Simulation summary

| crystal | symmetry | case | observed | functional | remark | result |
|---|---|---|---|---|---|---|
| SnSi₃CGe₃ | Pm | biaxially strained by +3% in the (001) plane, cell otherwise fixed | - | optB88-vdW | - | average DOS within approximately ±0.2 eV of the Fermi level 0.137 states/eV per atom |
| Pb₂CeWS₆ | P4/mmm | - | - | DFT-LDA | doubtful | average DOS within approximately ±0.2 eV of the Fermi level 0.793 states/eV per atom; highest spin moment of any atom 0.000 Bohr magnetons |
| MnFe₄Co₂ | Fmm2 | - | - | DFT (PBEsol) | - | average DOS within approximately ±0.2 eV of the Fermi level 1.046 states/eV per atom; spin polarization around the Fermi energy -7.72 %; highest spin moment of any atom 2.604 Bohr magnetons |
| Ti₃V₂N₅ | R3̄m | - | - | DFT-LDA | doubtful | average DOS within approximately ±0.2 eV of the Fermi level 0.517 states/eV per atom |
| Ba₂RuSnO₆ | P4/mmm | - | - | DFT (PBE) | - | average DOS within approximately ±0.2 eV of the Fermi level 0.307 states/eV per atom; spin polarization around the Fermi energy -61.57 %; highest spin moment of any atom 1.498 Bohr magnetons |
| hcp cobalt | - | - | ordered moment = 1.71 μB (powder, for Co) | DFT-LDA | - | average DOS within approximately ±0.2 eV of the Fermi level 0.947 states/eV per atom; average vF 3.403 10⁵ m/s; spin polarization around the Fermi energy -36.37 %; highest spin moment of any atom 1.529 Bohr magnetons |
| WReS₄ | P6̄m2 | - | - | PW91 | - | average DOS within approximately ±0.2 eV of the Fermi level 0.582 states/eV per atom |
| Nb₂S₅ | P2/m | at 4 gigapascals | - | DFT (PBEsol) | - | average DOS within approximately ±0.2 eV of the Fermi level 0.529 states/eV per atom; enthalpy with the I4/mmm phase taken as zero -403.1 meV per atom |
| B82 Ni₂In | - | - | - | revPBE | doubtful | average DOS within approximately ±0.2 eV of the Fermi level 0.713 states/eV per atom |
| Cr3Co3Ir2 | P-6m2 | - | - | DFT-LDA | - | average DOS within approximately ±0.2 eV of the Fermi level 1.011 states/eV per atom |
| ε-Ag₃Sn | - | +3% isotropic strain within the (010) plane | - | DFT-LDA | - | average DOS within approximately ±0.2 eV of the Fermi level 0.282 states/eV per atom |
| rock-salt HfC | Fm-3m | at 3 GPa | - | LDA (VWN) | - | average DOS within approximately ±0.2 eV of the Fermi level 0.146 states/eV per atom |